rhombohedral NbFeMnO6 (R3) by r2SCAN+U → largest atomic moment 3.97 μB, magnetisation 0.23 T, lead of parallel spins over the best other order -76 meV per magnetic atom
hexagonal CoNbB (P-62m) by DFT (r2SCAN) → largest atomic moment 1.21 μB, magnetisation 0.00 T, size of the spin polarisation at Fermi level 0.0 %, lead of parallel spins over the best other order -25 meV per magnetic atom
tetragonal Co2ZnCs2Te4 (P42/nnm) by r2SCAN+rVV10 → largest atomic moment 2.25 μB, magnetisation 0.00 T, lead of parallel spins over the best other order -123 meV per magnetic atom
monoclinic CrLiF3 (Cc) by r2SCAN+U → largest atomic moment 3.12 μB, magnetisation 0.82 T, lead of parallel spins over the best other order 3 meV per magnetic atom
rhombohedral V3Mn3Ni2O12 (R3) by r2SCAN+rVV10 → largest atomic moment 3.58 μB, magnetisation 0.72 T, size of the spin polarisation at Fermi level 100 %, lead of parallel spins over the best other order -44 meV per magnetic atom
NiAlO2 (R-3m) by r2SCAN+U (remark: the magnetic order is undecided) → largest atomic moment 1.04 μB, magnetisation 0.30 T, size of the spin polarisation at Fermi level 100 %, lead of parallel spins over the best other order -1.1 meV per magnetic atom
cubic MnRa2Cl6 (Fm-3m) by r2SCAN+U → largest atomic moment 4.43 μB, magnetisation 0.00 T, lead of parallel spins over the best other order -2 meV per magnetic atom
orthorhombic CoCsO2 (Fdd2) by r2SCAN+U → largest atomic moment 2.70 μB, magnetisation 0.00 T, lead of parallel spins over the best other order -292.7 meV per magnetic atom; vs measured: CoCsO2 (Cmce): ordered moment = 2.628 μB (for Co, 300 K, neutron powder diffraction)
rhombohedral Mn5O8 (R-3m) by r2SCAN+U → largest atomic moment 3.88 μB, magnetisation 0.00 T, lead of parallel spins over the best other order -15 meV per magnetic atom; vs measured: Mn5O8 (C2/m): ordered moment = 3.8 μB (for Mn, 9 K, neutron powder diffraction)
rhombohedral CoFe3MgSc (R3m) by DFT (r2SCAN) → largest atomic moment 2.63 μB, magnetisation 1.08 T, size of the spin polarisation at Fermi level 72 %, lead of parallel spins over the best other order 85.8 meV per magnetic atom
orthorhombic MnLi4O3 (Imm2) by DFT (r2SCAN) → largest atomic moment 3.77 μB, magnetisation 0.00 T, lead of parallel spins over the best other order -136 meV per magnetic atom
LuCrF5 (P4/m) by r2SCAN+U → largest atomic moment 2.98 μB, magnetisation 0.00 T, lead of parallel spins over the best other order -10 meV per magnetic atom
orthorhombic Sc2BiGdO6 (Pmn21) by DFT (r2SCAN) (remark: the magnetic order is undecided) → largest atomic moment 6.85 μB, magnetisation 0.64 T, lead of parallel spins over the best other order 0.0 meV per magnetic atom
tetragonal UNa2F6 (P4/nmm) by r2SCAN+U (remark: the magnetic order is undecided) → largest atomic moment 1.68 μB, magnetisation 0.00 T, lead of parallel spins over the best other order 0.0 meV per magnetic atom
Cs4KMnS4 (C2/c) by DFT (PBE) → largest atomic moment 3.27 μB, magnetisation 0.00 T, lead of parallel spins over the best other order -5 meV per magnetic atom
FeCo2NiB4 (Pmm2) by DFT (r2SCAN) → largest atomic moment 1.39 μB, magnetisation 0.20 T, size of the spin polarisation at Fermi level 31 %, lead of parallel spins over the best other order 2 meV per magnetic atom